DFT results

r²SCAN predicts that Cs2HfCl6(111) surface [No. 225] (11.9 Å thick film) has an electron affinity (EA) of 2.43 eV.
GGA-PBE predicts that TaNb5As3P3 [Cm] (remark: doubtful: it includes the strain energy of another functional's geometry) has a ΔH_f of -0.84 eV/atom.
LDA predicts that corundum-type In2O3 has an average volume per atom of 12.6 A^3/atom. As measured, In2O3 (R-3c) has a volume of 12.61 Å³/atom (diffraction).
optB88-vdW gives a neutral Bi vacancy in BiTaS4 [Cm] (36-atom cell) a N(E) within ~0.4 eV of E_F of 0.262 states/eV per atom.
PBEsol+D3 predicts that Mg3ZnS4(11-20) surface [No. 166] (3.6 Å thick film) (remark: doubtful: it includes the strain energy of another functional's geometry) has a γ_surf of 0.77 J/m^2.
LDA gives the (010) surface of MgCd3O4 [Amm2] (12.9 Å film) an electron affinity (EA) of 5.33 eV.
MS2 predicts that BaMoAs2O8 [No. 12] has a largest local magnetic moment (spin contribution) of 1.644 μ_B.
GGA-PBE gives the (010) surface of PtPd2Ni3Si3 [Amm2] (10.6 Å film) a N(E) within ~0.2 eV of E_F of 0.355 states/eV per atom.
PET-OMat-S (machine-learned potential) predicts that Cs2SnI4Cl2 [No. 139] has a highest Γ-point phonon frequency of the simulation cell of 255.7 1/cm and an alloy formation enthalpy from the Fm-3m parent compounds Cs2SnI6 and Cs2SnCl6 of 16.24 meV per atom.
GGA-PBE predicts that As substituting for Te in Na2Te [Pnma] (1 in 8) has a length of lattice vector a of 7.881 Å, a b of 4.767 Å, a c lattice constant of 9.402 Å, an average nearest-neighbor distance at the 9-coordinate dopant site of 3.178 Å and a volume change per atom of -1.728 %.
GGA-PBE gives In2GaAlSb4(010) surface [No. 8] (9.1 Å thick film) a calculated E_g^dir of 0.909 eV.
GGA-PBEsol gives a neutral Ge antisite on the Si site (next to 4 Si) in GeSi3 [No. 115] (Ge-rich limit, 32-atom supercell) a formation enthalpy of 0.07 eV.
GGA-PBEsol predicts that In4Sb3As [No. 215] (remark: doubtful: the k-mesh, or the interpolation on it, may be too coarse) has a G_VRH of 13.29 GPa, a Hill Young's modulus E_H of 36.32 GPa, a Poisson's ratio (Voigt–Reuss–Hill average) of 0.366, a H_V (empirical estimate) of 2.007 GPa, a speed of sound (longitudinal, polycrystalline) of 3.337 km s⁻¹ and a transverse sound velocity v_t of the polycrystalline aggregate of 1.534 km s⁻¹.
LDA gives MgGeN2(11-20) surface [No. 160] (6.4 Å thick film) an ionization energy of 5.32 eV.
GGA-PBE predicts that a neutral W vacancy in WMoSi4 [P21/m] (24-atom cell) has a N(E) within ~0.4 eV of E_F of 0.112 states/eV per atom.
PET-OMAD-S+D3(BJ) (machine-learned potential) predicts that In4Al3GaS3Se5 [No. 6] has a ΔH_f of -0.58 eV/atom.
PBE+D3(BJ) gives CsRbAs2O4 [No. 26] an average volume per atom of 20.9 A^3/atom.
r²SCAN gives Ta2W2Mo3(110) surface [No. 12] (13.1 Å thick film) a γ_surf of 3.44 J/m^2.
PET-OMat-S (machine-learned potential) gives BaHfSbBi(11-20) surface [No. 160] (6.6 Å thick film) a γ_surf of 0.53 J/m^2.
PBE+D3(BJ) predicts that In3AlGa2N6 [No. 157] (remark: doubtful: it includes the strain energy of another functional's geometry) has an alloy formation enthalpy from the P3m1 parent compounds InGaN2 and InAlN2 of -2.228 meV per atom.
r²SCAN predicts that a N atom occupying a C lattice site (next to 6 Ta) in TiTa3Al2C2 [No. 156] (1/8 substitution) has a ΔE_sub of -0.46 eV.
GGA-PBE gives the (11-20) surface of BaCaF4 [R-3m] (6.3 Å film) a calculated E_g^dir of 5.236 eV.
LDA gives 1T-HfS2 [No. 164] a ΔH_f of -1.71 eV/atom.
PBE+D3(BJ) gives a neutral vacant Ge site in Mg2GeSiO6 [No. 146] (40-atom simulation cell) a net spin magnetization integrated over the cell of 3.999 μ_B and a largest local magnetic moment (spin contribution) of 0.472 μ_B.